Simulation summary

| crystal | space group | experimental value | method | result |
|---|---|---|---|---|
| alpha-GaN | - | shear modulus 121 GPa (wurtzite, single crystal, indentation), Young's modulus 305 GPa (hexagonal, Voigt average of measured single-crystal stiffnesses), C11 390 GPa (single crystal, 300 K), C12 145 GPa (wurtzite, single crystal, bulk), C13 106 GPa (single crystal, 300 K), C33 398 GPa (single crystal, 300 K) | DFT-PBEsol | GH 107.2 GPa; Young's modulus E in the Hill approximation 270.3 GPa; elastic stiffness constant C11 344.5 GPa; elastic stiffness constant C12 128.2 GPa; elastic stiffness constant C13 92.82 GPa; elastic stiffness constant C33 381.4 GPa |
| TiNb2CN2 | P-3m1, no. 164 | - | DFT-PBE | density of electronic states g(E) within roughly 0.4 eV on either side of the Fermi level 0.435 states/eV per atom |